Computed values

formula; space group; system; theory; remark; result; lab value
Si3CGe2; I-4m2; -; MACE-MPA-0 (machine-learned potential); doubtful: it relaxed to a cell whose proportions differ from the given one's by over 8%; formation enthalpy 0.25 eV atom⁻¹; -
Zn3S2Te; P3m1; -; r²SCAN-L; -; mean atomic volume 22.5 Å3/atom; -
ZrTi₂S₃Se₃; P3m1; -; HSE06+D3(BJ); -; formation enthalpy -1.50 eV atom⁻¹; -
MnNi₂Pt₉; P3̄m1; -; r2SCAN meta-GGA; doubtful; mean atomic volume 14.6 Å3/atom; -
potassium phosphide (K₃P); P6₃/mmc; -; BEEF-vdW; -; mean atomic volume 37.2 Å3/atom; -
Au₂Al₂Se₃S; P1; -; rMS-RPBEl; -; mean atomic volume 21.7 Å3/atom; -
K3H2F; P-3m1; -; GGA-PBEsol; -; "lowest zone-centre optic mode frequency (negative when imaginary) 75.57 cm^-1; mean electronic dielectric constant ε_∞ 2.547; long-wavelength index of refraction (isotropic average) 1.596; refractive index difference n_e − n_o -0.018"; -
ZrGaAl₂; I4/mmm; -; vdW-DF3-opt1; -; formation enthalpy -0.52 eV atom⁻¹; -
Mg₃Zn₅S₇Se; P3m1; -; PET-MAD-S 1.6 (machine-learned potential); -; "G_Hill 27.04 GPa; modulus of elasticity (Hill average) 71.38 GPa; elastic stiffness constant C11 105.1 GPa; elastic stiffness constant C12 50.82 GPa; elastic stiffness constant C13 40.23 GPa; elastic stiffness constant C33 122.1 GPa"; -
SrCa₂Al; P4mm; -; GGA-PBEsol; -; mean atomic volume 35.0 Å3/atom; -
TiSi3C4; R3m; at 16 GPa; HSE06 hybrid DFT; -; calculated band-gap energy 1.92 eV; -
alpha-strontium metasilicate; C2/c; under biaxial strain of +2.4% in the (001) plane; r2SCAN meta-GGA; -; "lattice parameter along the a axis 12.64 Å; length of lattice vector b 7.324 Å; unit cell dimension c 10.73 Å; crystallographic density D_x 3.548 g/cm3; mean nearest-neighbour distance 1.791 Å; minimum first-shell coordination distance d_min of Si 1.592 Å"; "SrSiO3 (C2/c): a = 12.305, b = 7.129, c = 10.861 Å (single crystal, single-crystal diffraction, on the paper's own axes); unstrained SrSiO3 (monoclinic, C2/c): density 3.65 g/cm³"
SrCa₂P₂; P3̄m1; -; GGA-PBEsol; -; compression modulus 44 GPa; -
Pb₂SrS₃; Immm; -; GGA-PBEsol; without LO-TO splitting; top zone-centre optical mode 216 cm^-1; -
Ga₅N₂As₃; Imm2; -; rev-vdW-DF2; doubtful: it includes the strain energy of another functional's geometry; formation enthalpy -0.22 eV atom⁻¹; -
Rb₂MgICl₃; Immm; -; r2SCAN meta-GGA; -; "crystallographic density D_x 2.989 g/cm3; mean nearest-neighbour distance 2.767 Å; lattice parameter along the a axis 5.050 Å; length of lattice vector b 5.728 Å; unit cell dimension c 16.46 Å; nearest-neighbor distance averaged over I atoms 2.864 Å"; -
CaMnSi₂O₆; R3̄; -1% strain applied along the [112̄0] axis; GGA-PBEsol; -; net spin moment 0.50 μB/atom; -
vacancy-ordered double perovskite Cs2TeBr6; Fm-3m; on the lattice of Cs2TeCl6; DFT-LDA; -; calculated band-gap energy 1.25 eV; unstrained Cs2TeBr6 (Fm-3m): optical gap 2.2 eV (optical)
LaLuCu2O2Se2; P4mm; -2% biaxial strain in the (100) plane; GGA-PBEsol; without LO-TO splitting; top zone-centre optical mode 502 cm^-1; -
KZn2BO3Cl2; R32; +0.75% biaxial strain in the (0001) plane; PBE0; -; calculated band-gap energy 6.30 eV; unstrained KZn2BO3Cl2 (R32): optical gap 6.42 eV (UV absorption edge)
Ta₂WTi; F4̄3m; -; GGA-PBEsol; without LO-TO splitting; top zone-centre optical mode 231 cm^-1; -
Li₂MgZnAs₂; P4̄m2; (1,1) superlattice; PET-OMat-S (machine-learned potential); -; "average lattice thermal conductivity at room temperature 4.126 W/mK; κ_L (⊥ c, 300 K) 4.481 W/mK; κ_L along the c axis at room temperature 3.417 W/mK; κ_l,avg (300 K, no isotope scattering) 4.236 W/mK"; -
MoO3; P-421m; -; SG4; -; mean atomic volume 14.0 Å3/atom; MoO3 (Pnma): volume 12.69 Å³/atom (diffraction)
Mg₂ZnCdSe₄; Cm; -; r²SCAN+D3(BJ)-ATM; doubtful: it includes the strain energy of another functional's geometry; formation enthalpy -1.11 eV atom⁻¹; -